When Pd9Ni2Se (space group P4/mmm) is calculated with r²SCAN, the near-Fermi-level density of states (DOS, window half-width ≈ 0.4 eV) is 1.170 states/eV per atom, the electron spin polarization in an energy window around EF is -43.44 % and the largest local magnetic moment (spin contribution) is 0.988 μ_B.
When Al3As2Sb (space group P31m) is calculated with PET-OMat-S+D3(BJ) (machine-learned potential), the GH is 34.90 GPa, the VRH Young's modulus is 89.01 GPa, the C11 is 117.0 GPa, the C12 is 47.53 GPa, the C13 is 32.21 GPa and the C33 is 136.2 GPa.
When CuAl (space group R-3m) is calculated with N12, the volume per atom is 13.4 Å^3/atom. When CuAl (C2/m) is measured, the volume is 14.03 Å³/atom (diffraction).
When Hf4CN (space group I-4m2) is calculated with GGA-PBEsol, the formation energy from the elements is -1.04 eV per atom.
When Cs2AgAuSe2 (space group P-6m2) is calculated with vdW-DF3-opt1, the C44 is 15.11 GPa, the isotropic Poisson ratio (VRH) is 0.295, the polycrystalline longitudinal elastic wave velocity vl is 2.966 km/s, the polycrystalline transverse sound velocity is 1.598 km/s and the Debye temperature from elastic wave velocities is 168.9 K.
When Sr2Zr3O8 (space group C2/m) (at 12 GPa) is calculated with DFT-LDA, the reciprocal of the direction-averaged inverse hole effective mass is 1.855 mₑ.
We ran GGA-PBEsol on cubic perovskite CaNbO3 (space group Pm-3m) and found that its volume per atom is 12.6 Å^3/atom.
When In4PSb3 (space group R3m) (-1.5% uniaxial strain along [0001]) is calculated with HSE, the calculated electronic band gap is 0.00 eV.
When Ti3Si5C8 (space group P3m1) is calculated with SevenNet-l3i5 (machine-learned potential), the formation energy from the elements is -0.16 eV per atom.
When MgZnC (space group P-43m) is calculated with HSE, the volume per atom is 12.2 Å^3/atom.
We ran r²SCAN on Sc2Ag (space group I4/mmm) (on the lattice of Sc2Zn) and found that its near-Fermi-level density of states (DOS, window half-width ≈ 0.2 eV) is 1.723 states/eV per atom and its average band velocity magnitude at EF is 2.169 10⁵ m/s.
We ran optB88-vdW on GaAl2As3 (space group P3m1) (+1.2% biaxial strain in the (0001) plane) and found that its calculated smallest direct gap is 0.914 eV.